- SrMg4AgZn2 (R-3m, rhombohedral), neutral Mg interstitial, relative to the pure elements, supercell of 32 atoms: SevenNet-l3i5 (machine-learned potential) (remark: doubtful) formation energy 0.4 eV
- Sr3HfAl2O9 (P-3m1, trigonal): GGA-PBEsol compression modulus 161 GPa
- RuCo4Ni (Amm2, orthorhombic), (010) slab, thickness t = 6.3 Å: HSE calculated E_gap 0.0 eV
- BaSrHfS4 (P21/m): WC (remark: doubtful: it includes the strain energy of another functional's geometry) ΔHf -2.1 eV/atom
- PtSe2 (C2/m): HSE06+D3 volume 22 Å³ per atom [experiment: PtSe2 (P-3m1): volume = 20.18 Å³/atom (diffraction)]
- Be4B (P4/nmm): r²SCAN volume 8 Å³ per atom [experiment: volume = 8.00 Å³/atom (diffraction)]
- Nb2VAu (P4/mmm, tetragonal), (110) slab, thickness t = 4.6 Å: GGA-PBEsol calculated E_gap 0.0 eV
- Mg2LaY2 (Cmcm, orthorhombic), (001) slab, thickness t = 11.0 Å: mBEEF density of states within about 0.2 eV of the Fermi energy 1.253 states/eV per atom
- IrRhZn4Si2 (P-6m2, hexagonal), (11-20) slab, thickness t = 8.1 Å: r²SCAN+SOC (remark: doubtful: the cells may differ in a second way, such as a distortion that only some of them made, so their differences needn't come from the stated change) vacuum work function 4.9 eV
- stannite-type Cu2HgSnTe4, P replacing Te, sublattice concentration 1/16: HSE substitution energy 1.1 eV
- perovskite RbCaH3, Y replacing Ca, 25% Y substitution: GGA-PBEsol (remark: doubtful) total spin moment per cell 0.111 μB, maximum spin magnetic moment on a single atom 0.019 μB
- Ga3B3NAs5 (P2, monoclinic): LDA calculated E_gap (HOMO-LUMO) 0.000 eV
- Ge3As2P (C2/m), neutral Li interstitial, 36-atom cell, from the pure elements: HSE06+D3(BJ) (remark: doubtful: it includes the strain energy of another functional's geometry) formation energy -0.4 eV
- WRu2Ga (P4/mmm, tetragonal), (110) slab, thickness t = 6.3 Å: r²SCAN calculated E_gap 0.0 eV
- Pt3Pd (P63/mmc, hexagonal), (0001) slab, thickness t = 9.3 Å: LDA vacuum work function 6.0 eV
- MgLaSn (P63/mmc, hexagonal), Al replacing Sn, sublattice concentration 1/12: SG4 (remark: doubtful: it includes the strain energy of another functional's geometry) substitution energy 1.2 eV
- V2GaC MAX phase, Bi replacing Ga, sublattice concentration 1/8: r²SCAN substitution energy 2.1 eV
- C14 HfMn2 (P63/mmc, hexagonal), Ti replacing Hf, sublattice concentration 1/12: PET-OMat-S (machine-learned potential) substitution energy 0.0 eV
- TlCdBr3 (Pnma, orthorhombic), (010) slab, thickness t = 8.2 Å: GGA-PBEsol (remark: doubtful: a label or description may not fit the structure that was computed) VBM depth below vacuum 6.6 eV
- Rh2AgSi (P4/mmm): MACE-MPA-0 (machine-learned potential) ΔHf -0.5 eV/atom
- La2W2O9 (P-1), Na substituting for La (site 1 of 2), 1 in 4: DSH (remark: doubtful) calculated largest energy gap near the Fermi level 3.983 eV
- PdCo2NiGe2 (P3m1, trigonal), Fe replacing Ni, sublattice concentration 1/6: MACE-MPA-0 (machine-learned potential) substitution energy 0.4 eV
- ordered Si0.5Ge0.125Sn0.375 (Cm, monoclinic): r²SCAN lattice parameter a 7.188 angstrom, b 4.152 angstrom, c lattice constant 13.76 angstrom, density 4.377 g cm⁻³, average nearest-neighbour interatomic distance 2.475 angstrom, average distance d_avg from Ge to the 4 nearest atoms 2.601 angstrom
- IrRh2In3 (Cmmm, orthorhombic): GGA-PBEsol volume 16 Å³ per atom
- Sr3Ti2AlO9 (P-3m1, trigonal), neutral missing O atom (next to 2 Ti), 45-atom simulation cell: HSE density of states within about 0.4 eV of the Fermi energy 0.223 states/eV per atom
- LaY5Al4 (P4/mmm, tetragonal), (101) slab, thickness t = 10.5 Å: r²SCAN (remark: doubtful) density of states within about 0.2 eV of the Fermi energy 0.833 states/eV per atom
- Cr3Mn3Te8 (R-3m, rhombohedral), Se replacing Te (next to 3 Cr and 1 Mn), sublattice concentration 1/16: PBEsol+DMFT maximum long-time d-shell magnetic moment in the paramagnetic phase 4.215 μB, largest instantaneous d-shell magnetic moment 4.277 μB
- Zr6VGa2, (10-10) film, around 13 Å in thickness, indices relative to the ordered structure's axes: GGA-PBEsol lattice parameter a 3.620 angstrom, b 7.533 angstrom, average nearest-neighbour interatomic distance 2.763 angstrom, thickness between the outermost atoms 11.21 angstrom
- T′-La2CuO4 (I4/mmm, tetragonal), Ge replacing O (6-fold site), sublattice concentration 1/20: GGA-PBEsol substitution energy 3.6 eV
- Y2ScZn (P4mm, tetragonal), Ca replacing Y (next to 1 Sc, 8 Y and 4 Zn), sublattice concentration 1/16: HSE substitution energy 0.4 eV
- LiCeCu2P2 (P-3m1, trigonal), (11-20) slab, thickness t = 5.9 Å: PBEsol+SOC surface energy γ 1.3 J/m^2
- CsAlC2O6 (P-1, triclinic): HSE lattice parameter a 4.740 angstrom, c lattice constant 20.38 angstrom, density 3.516 g cm⁻³, average nearest-neighbour interatomic distance 1.521 angstrom, average distance d_avg from Al to the 6 nearest atoms 1.899 angstrom